Computed values

With r²SCAN, we obtain for In₂AuDy (Cmcm, no. 63) an E_f of -0.6 eV atom⁻¹. With r2SCANh, we obtain for InAl2P3 (Cc) an E_f of -0.6 eV atom⁻¹. Calculations on Rh₅BaAs₃ (Cmcm, no. 63) with r²SCAN yield an E_f of -0.7 eV atom⁻¹. With r2SCANh, we obtain for ordered Cd₀.₅Zn₀.₅Te (I4̄2d, no. 122) an E_f of -0.6 eV atom⁻¹. Calculations on Al₆Cu₆Hf (Immm, no. 71) with r²SCAN yield an E_f of -0.3 eV atom⁻¹. With HSE, we obtain for hexagonal terbium indate (P6₃cm, no. 185) an E_f of -2.7 eV atom⁻¹. Calculations on Cs2SiS3 (C2/m) with r²SCAN yield an E_f of -1.3 eV atom⁻¹. With r2SCAN+rVV10, we obtain for SnPbO₄ (P2₁2₁2, no. 18) an E_f of -1.5 eV atom⁻¹. In experiments on MgGeO3 (phase not stated), the formation enthalpy is -1208.3 kJ/mol (298 K). With r2SCAN+U, we obtain for clinopyroxene magnesium metagermanate an E_f of -2.4 eV atom⁻¹. With r²SCAN, we obtain for ZrGe2O6 (P42/mnm) an E_f of -2.3 eV atom⁻¹. In experiments on ZrPd (Cm), the formation enthalpy is -122.6 kJ/mol (high-temperature mixing calorimetry at 1400 K). With r²SCAN, we obtain for ZrPd (Cmcm) an E_f of -0.7 eV atom⁻¹. With HSE, we obtain for ordered NaIn₀.₅Al₀.₅Te₂ (I4̄, no. 82) an E_f of -0.8 eV atom⁻¹. Calculations on Bi₂Te (P3̄m1, no. 164) with HSE yield an E_f of -0.1 eV atom⁻¹. With HSEsol, we obtain for ZnHg₂S₃ (Cmc2₁, no. 36) an E_f of -0.5 eV atom⁻¹. With r²SCAN, we obtain for Ho₃N₂Se (P6₃/mmc, no. 194) an E_f of -2.0 eV atom⁻¹. Calculations on Ag2HgSnTeSe3 (P1) with HSE yield an E_f of -0.3 eV atom⁻¹. With r2SCAN+rVV10, we obtain for azoimide (N₃H) (Cc, no. 9) an E_f of 0.4 eV atom⁻¹. With r²SCAN, we obtain for Nb₂ScK₃O₈ (P3̄m1, no. 164) an E_f of -2.8 eV atom⁻¹. With GGA-PBEsol, we obtain for L11 CuNi an E_f of 0.0 eV atom⁻¹. With r²SCAN, we obtain for IrLu₂Ge₂ (C2/m, no. 12) an E_f of -1.0 eV atom⁻¹. With HSE06+D3, we obtain for AlNd₃S₆ (Cmc2₁, no. 36) an E_f of -2.1 eV atom⁻¹. With r2SCAN+U, we obtain for NiZnGe₂O₆ (R3, no. 146) an E_f of -1.8 eV atom⁻¹. With HSE, we obtain for CuRbTe₃ (C2/c, no. 15) an E_f of -0.4 eV atom⁻¹. Calculations on Ga₉Ir₃Sc₂ (Cmcm, no. 63) with r²SCAN yield an E_f of -0.7 eV atom⁻¹. With r²SCAN, we obtain for Heusler MnPd₂Ge (Fm3̄m, no. 225) an E_f of -0.4 eV atom⁻¹. With HSE, we obtain for In₂Zn₂O₅ (R3m, no. 160) an E_f of -1.5 eV atom⁻¹. With HSE, we obtain for NaMnF4 (P21/c) an E_f of -2.8 eV atom⁻¹. With r2SCAN+U, we obtain for Li3V5O10 (P-1) an E_f of -2.5 eV atom⁻¹. Calculations on Rb2TeS (Pnma) with r²SCAN yield an E_f of -1.1 eV atom⁻¹. Calculations on lanthanum heptatantalate (LaTa₇O₁₉) (P6̄c2, no. 188) with HSE yield an E_f of -3.1 eV atom⁻¹. With r²SCAN, we obtain for LaPt8As2 (C2/m) an E_f of -0.6 eV atom⁻¹. Calculations on Mg₂TeO₅ (Cmcm, no. 63) with HSE yield an E_f of -1.9 eV atom⁻¹.